First-principles data

HSE run on monoclinic ZnV2O6 (zinc metavanadate) (space group No. 5) (remark: doubtful: the cell's symmetry or starting geometry may have kept it from a lower structure) finished: theoretical smallest direct gap = 4.167 eV [measured: ZnV2O6 (C2/m): smallest direct gap = 2.6 eV (powder, diffuse reflectance)]
r²SCAN run on trigonal zirconium titanium platinum silicide (ZrTi2Pt3Si3) (space group No. 156), +2% biaxial strain in the (0001) plane, other dimensions held finished: electron effective mass = 0.54 m_e
EAM (force field) run on tetragonal intermetallic Mg2ZrAg (space group No. 139) finished: lowest optical phonon at the zone centre (negative if imaginary) = 72.66 cm⁻¹
HSE run on orthorhombic CuLuBaS2Te (space group No. 63) finished: theoretical band gap = 1.34 eV
rMS-RPBEl run on monoclinic intermetallic HfV6Mn2 (space group No. 12) finished: density of states within about 0.2 eV of the Fermi level = 1.007 states/eV per atom
r²SCAN run on LiO (space group F-43m) finished: density of states within about 0.2 eV of the Fermi level = 1.859 states/eV per atom, mean Fermi velocity = 1.663 10⁵ m/s, energy relative to the P63/mmc structure = 829.8 meV/atom
mBEEF run on CrCu5 (space group P4/mmm) (remark: not the ground state; doubtful: it includes the strain energy of another functional's geometry) finished: formation energy = 0.19 eV/atom
GGA-PBEsol run on Sc7BiO4S8 (space group I4mm) finished: volume = 17.3 Å³/atom
GGA-PBEsol run on cubic strontium calcium osmium hydride (SrCaOsH6) (space group No. 216) finished: bulk modulus = 58 GPa
TASK run on rhombohedral Ca3SiN3 (space group No. 148), on the lattice of Sr3SiN3 finished: theoretical band gap = 1.43 eV
HSE run on MgPtPd2 (space group P4/mmm) finished: formation energy = -0.62 eV/atom
HSE run on trigonal ordered Hf0.5Ti2.5C2 (space group No. 156) finished: lowest optical phonon at the zone centre (negative if imaginary) = -36.17 cm⁻¹